Al7PAs2Sb4 in R3m, at 4 GPa by r²SCAN0 -> computed smallest valence-to-conduction band gap at the same k-point 2.121 eV
tetragonal calcium titanium oxide by vdW-DF3-opt1 -> computed smallest valence-to-conduction band gap at the same k-point 2.336 eV [experiment: CaTiO3 (orthorhombic perovskite, Pnma): smallest direct gap 3.5 eV (Gamma-Gamma, approximate)]
GaAl3BP5 in R3m, under biaxial strain of +1% in the (10-10) plane by GW (G₀W₀@PBEsol) -> computed smallest valence-to-conduction band gap at the same k-point 1.716 eV
C in Cmcm by GFN1-xTB (tight binding) -> computed smallest valence-to-conduction band gap at the same k-point 6.548 eV [experiment: C (diamond): smallest direct gap 7.3 eV (E0' transition)]
GaAlPAs in P3m1, -1.5% biaxial strain in the (0001) plane by HSE06 -> computed smallest valence-to-conduction band gap at the same k-point 2.180 eV, directionally averaged hole effective mass (harmonic mean) 0.246 m0
Zn8SeTe7 in Pmm2, [100]–[001] shear strain: +2.4% by TPSSh -> computed smallest valence-to-conduction band gap at the same k-point 1.734 eV, optical transition energy (median) 5.229 eV
Ba2Y2O5 in P21/c by PBEsol (remark: doubtful: the cell's symmetry or starting geometry may have kept it from a lower structure) -> computed smallest valence-to-conduction band gap at the same k-point 2.933 eV
Sn6H18F2N2Pd in C2/m, at 6 gigapascals by TASK -> computed smallest valence-to-conduction band gap at the same k-point 2.247 eV
AuZrPO5 in C2/c, cell parameters taken from AgZrPO5 by mBJ -> computed smallest valence-to-conduction band gap at the same k-point 2.840 eV
Mg2AlTaO6 in R3 by HSEsol -> computed smallest valence-to-conduction band gap at the same k-point 6.194 eV
Li2AgF3 in P-3m1, at 1.5 GPa by HSE06 -> computed smallest valence-to-conduction band gap at the same k-point 4.327 eV, directionally averaged hole effective mass (harmonic mean) 2.693 m0, optical transition energy (median) 13.50 eV
CdMgSe2 in P3m1 by PBEsol -> computed smallest valence-to-conduction band gap at the same k-point 1.182 eV
Lu2ScAgO6 in P-1 by HSE06 -> computed smallest valence-to-conduction band gap at the same k-point 2.513 eV, optical transition energy (median) 8.197 eV
arsenic pentachloride in C2/m by GW (G₀W₀@r²SCAN) -> computed smallest valence-to-conduction band gap at the same k-point 3.110 eV
CaSnBi2O8 in Cmmm by HSE06 -> computed smallest valence-to-conduction band gap at the same k-point 0.933 eV
MgSn5O6 in P4mm, (001) biaxial strain, ε_∥ = +2%, ε_⊥ = 0 by LDA -> computed smallest valence-to-conduction band gap at the same k-point 1.430 eV
orthorhombic tin(II) selenide in Pnma, [010]–[001] shear strain: +1.12% by r²SCAN+rVV10 -> computed smallest valence-to-conduction band gap at the same k-point 1.145 eV [experiment: unstrained SnSe (orthorhombic, Pnma): smallest direct gap 1.2 eV (300 K)]
BaSrSnS4 in I4mm by HSE06 -> computed smallest valence-to-conduction band gap at the same k-point 1.679 eV
Ba4PbSeI2 in P2/m, -4.5% biaxial strain in the (001) plane by TASK (remark: doubtful: the gap is so narrow that the bands may be crossed or inverted) -> computed smallest valence-to-conduction band gap at the same k-point 0.177 eV
KLaO2 in P63/mmc, cell parameters taken from KYO2 by r2SCAN -> computed smallest valence-to-conduction band gap at the same k-point 3.804 eV
Ga2TeSe in P-6m2 by PBE0 -> computed smallest valence-to-conduction band gap at the same k-point 1.651 eV [experiment: GaTe0.5Se0.5 (alloy, monoclinic, C2/m): band gap 1.8 eV (nanostructure, photoluminescence)]
C6H3Cl3 in C2/c, -2.4% biaxial strain in the (001) plane by LDA -> computed smallest valence-to-conduction band gap at the same k-point 3.649 eV
BiAs2InSe2Te4 in Pm, under biaxial strain of +1.5% in the (001) plane by HSE06 -> computed smallest valence-to-conduction band gap at the same k-point 0.651 eV
NbSe2Cl2, 2D form, in-plane uniaxial ε = +2%, ⊥ shortest lattice translation, other dimensions kept constant by HSE12 -> computed smallest valence-to-conduction band gap at the same k-point 2.413 eV, directionally averaged hole effective mass (harmonic mean) 7.029 m0
AlSe2 in P-1, on the lattice of AlS2 by r²SCAN+D3(BJ) -> computed smallest valence-to-conduction band gap at the same k-point 1.670 eV
Mg2PbSnSe4 in Pmm2 by HSEsol -> computed smallest valence-to-conduction band gap at the same k-point 1.405 eV
CdGeCl4 in C2/m, cell parameters taken from CdGeBr4 by r²SCAN+rVV10 -> computed smallest valence-to-conduction band gap at the same k-point 3.683 eV
AuO2F in C2221 by HSE06+D3(BJ) -> computed smallest valence-to-conduction band gap at the same k-point 2.206 eV
Ta3N5 in Cmcm by PBE0 -> computed smallest valence-to-conduction band gap at the same k-point 3.093 eV
MgSnSi2O7 in C2 by sX-LDA -> computed smallest valence-to-conduction band gap at the same k-point 5.270 eV, optical transition energy (median) 13.40 eV
Sc8Te3Se9 in C2, under biaxial strain of +3% in the (010) plane by HSE06 -> computed smallest valence-to-conduction band gap at the same k-point 1.276 eV, total energy per atom referenced to zero strain 12.88 meV/atom, mean in-plane stress σ_∥ (positive = tensile) 2.616 GPa
C2Br3N in P21/c, at 1.5 gigapascals by r²SCAN+D3(BJ) -> computed smallest valence-to-conduction band gap at the same k-point 3.134 eV